Calculations on Ag3VO4 (C2) with r2SCAN yield an average volume per atom of 14.8 Å³/atom. In the lab, Ag3VO4 (C2/c) shows a volume of 14.58 Å³/atom (100 K, diffraction). Calculations on CoRhZrTe6 (Pm) with r2SCAN+rVV10 yield an average volume per atom of 25.5 Å³/atom. Calculations on Cr12O17 (C2) with r2SCAN+U yield an average volume per atom of 10.0 Å³/atom. With r2SCAN, we obtain for ReFe$_3$O$_8$ (C2) an average volume per atom of 10.8 Å³/atom. Calculations on NbMoO2 (Pmn21) with r2SCAN yield an average volume per atom of 12.7 Å³/atom. Calculations on Ni$_4$Ca$_5$NaO$_{12}$ (C2) with r2SCAN+U yield an average volume per atom of 11.2 Å³/atom. Calculations on SnMgNd$_2$O$_6$ (P2$_1$/c) with r2SCAN yield an average volume per atom of 12.7 Å³/atom. Calculations on TlSbSeS (P21/m) with vdW-DF-cx yield an average volume per atom of 26.8 Å³/atom.